Simulation summary

| Formula | Space group | Case | Functional | Result | expt. |
|---|---|---|---|---|---|
| orthorhombic Ir1 O4 Pt1 | Pmmm | (001)-plane biaxial strain: -1.5%, cell clamped out of plane | DFT (PBE) | density of states within about 0.4 eV of the Fermi level 0.478 states/eV per atom; energy relative to the unstrained cell 11.19 meV/atom; mean in-plane stress, positive in tension -10.77 GPa | - |
| monoclinic Al3 In1 Se8 Zn2 | C2 | - | DFT (PBEsol) | calculated smallest direct gap 1.707 eV | - |
| Na2NiGeO4 | P-3m1 | - | DFT (PBEsol) | net moment 0.11 μB/atom | - |
| L21 Co₂FeAl | - | - | revPBE | energy of formation -0.35 eV/atom | Co2FeAl (alloy, Pm-3m): formation enthalpy = -90 kJ/mol (298 K, high-temperature direct synthesis calorimetry) |
| orthorhombic Ca1 I1 P1 Sr1 | Pmm2 | - | DFT (PBEsol) | calculated smallest direct gap 1.095 eV | - |
| orthorhombic Ca1 Ge2 Si2 Zr1 | Imm2 | in the BaZrGe₂Si₂ lattice | DFT (PBE) | mean distance to the nearest neighbour 2.663 Å; mean distance from the Ca site to its 16 nearest neighbours 3.566 Å | - |
| rhombohedral As2 Ga5 P3 | R3m | - | DFT (PBE) | calculated smallest direct gap 0.828 eV | GaP0.6As0.4 (alloy, F-43m): smallest direct gap = 2.16 eV (polycrystal, 1e+17 carriers per cm³, 300 K, electroreflectance) |
| orthorhombic O2 Si1 | Ama2 | -1% (100) biaxial strain | GLLB-SC | mean electron mass 0.59 m_e | O2 Si1 (amorphous): electron mass = 0.5 m_e (film, tunnelling effective mass, thermally grown thin oxide, Fowler-Nordheim tunnelling) |
| HfPtS2Se2 | P2/m | - | optB88-vdW | mean electron mass 0.41 m_e | - |
| orthorhombic Hf2 O8 Ti1 Zr1 | C222 | +3.6% (001) biaxial strain | DFT (PBEsol) | volume 13.7 Å³/atom | - |
| tetragonal C2 Hf1 Ta1 | P4/mmm | external pressure of 5 GPa | DFT (PBE) | lattice constant a 3.207 Å; lattice constant c 4.514 Å; density 13.72 g/cm³; mean distance to the nearest neighbour 2.257 Å; shortest distance from Ta to its first shell of neighbours 2.257 Å; longest distance from Ta to its first shell of neighbours 2.268 Å | Ta0.5Hf0.5C (alloy, rock salt, Fm-3m) at ambient pressure: density = 13.6 g/cm³ (X-ray diffraction) |
| Li2PNO2 | Cmc21 | +3% biaxial strain in the (010) plane, other dimensions held | r2SCAN meta-GGA | mean electron mass 0.57 m_e | - |